Computed values

| Compound | Symmetry | System | Functional | Remark | Result | measured |
|---|---|---|---|---|---|---|
| AuGa5Te8 | C2 | neutral Te interstitial (Te_i), supercell size: 56 atoms, reference: pure elements | HSE06 hybrid DFT | doubtful: it includes the strain energy of another functional's geometry | formation energy 2.05 eV | - |
| TaMoSi2C4 | P3m1 | - | r2SCAN-L | - | density of states within about 0.2 eV of the Fermi level 0.424 states/eV per atom | - |
| TaRhAl2 | P4/mmm | (110) face, 4.1 Å thick | SOGGA | doubtful: it includes the strain energy of another functional's geometry | surface energy 2.21 J/m2 | - |
| HfTiMoPd | P4mm | - | LDA (VWN) | - | density of states within about 0.2 eV of the Fermi level 0.686 states/eV per atom; mean Fermi velocity 3.576 10⁵ m/s | - |
| perovskite Ti3AlC | - | - | MACE-MPA-0 (machine-learned potential) | - | bulk modulus 158 GPa | bulk modulus = 140.4 GPa (powder) |
| MgPd6Ag5 | C2/m | neutral Pd-site vacancy (VPd) (next to 7 Ag, 1 Mg and 4 Pd), supercell size: 36 atoms, reference: pure elements | rev-vdW-DF2 | doubtful: it includes the strain energy of another functional's geometry | formation energy 1.09 eV | - |
| BaZn2AlGe | I4mm | neutral Ge-site vacancy (VGe), periodic cell with 25 atoms | BEEF-vdW | - | density of states within about 0.4 eV of the Fermi level 0.368 states/eV per atom | - |
| Sc5P4O | I4 | La substituting for Sc (LaSc) (13-fold site), 1 out of 15 | GGA-PBEsol | - | substitution energy 0.75 eV | - |
| Fe4ZnGa | C2/m | (010) face, 6.0 Å thick | r2SCAN meta-GGA | - | work function 4.71 eV | - |
| Pt2Pd3 | I4/mmm | neutral Pd-site vacancy (VPd) (next to 8 Pd and 4 Pt), 25-atom simulation cell, Pd-rich chemical potentials | MACE-MPA-0 (machine-learned potential) | - | formation energy 1.21 eV | - |
| La2Rh2Ga | Cmce | - | r2SCAN meta-GGA | - | density of states within about 0.4 eV of the Fermi level 0.737 states/eV per atom | - |
| AlIn3N4 | Amm2 | - | r2SCAN meta-GGA | - | transverse speed of sound in a polycrystal 3.099 km/s; elastic Debye temperature 420.9 K | - |